Calculated properties

| Formula | Space group | Case | Method | Result | experimental value |
|---|---|---|---|---|---|
| La7Pt8Bi3 | P6/mmm | - | DFT-PBE | net magnetic moment 0.00 μB/atom | - |
| discandium carbide | #166 | - | DFT-r2SCAN | volume 17.7 Å³/atom | - |
| brannerite-type cadmium metavanadate | #12 | - | PBEsol, at 300 K with vibrations | volume at 300 K with vibrations by PBEsol 11.94 Å³ per atom | volume 12.01 Å³/atom (diffraction) |
| VS | Pnma | no spin | r2SCAN+D4 | volume 13.4 Å³/atom | VS (Pnma): volume 14.11 Å³/atom (diffraction) |
| USb2O6 | #12 | - | r2SCAN+rVV10 | density 7.27 g/cm³; energy above competing phases 7 meV/atom; cohesive energy 5.47 eV/atom | - |
| NbCuS2 | #194 | NM calculation | DFT-PBE | theoretical band gap 0.00 eV | - |
| SnHfCd2O6 | #146 | - | r2SCANh | formation energy -2.19 eV/atom | - |
| TaCu2KS4 | #40 | - | r2SCAN+rVV10 | formation energy -0.98 eV/atom | - |
| CuSmBaS3 | #63 | - | DFT-HSE06 | density 5.17 g/cm³; energy above competing phases -64 meV/atom | - |
| Hf5K4O12 | #164 | - | an optimally tuned hybrid with spin-orbit coupling | theoretical band gap 5.75 eV | - |
| Ni2CoSc3Sb3 | #44 | - | DFT-r2SCAN | excess of the states just below the Fermi level over those just above 56 %; density of states on the side that has fewer 0.30 per eV per atom | - |
| trivanadium heptaoxide | #11 | - | r2SCAN+U | formation energy -2.29 eV/atom | V3O7 (C2/c): formation enthalpy -2327.9 kJ/mol (298 K) |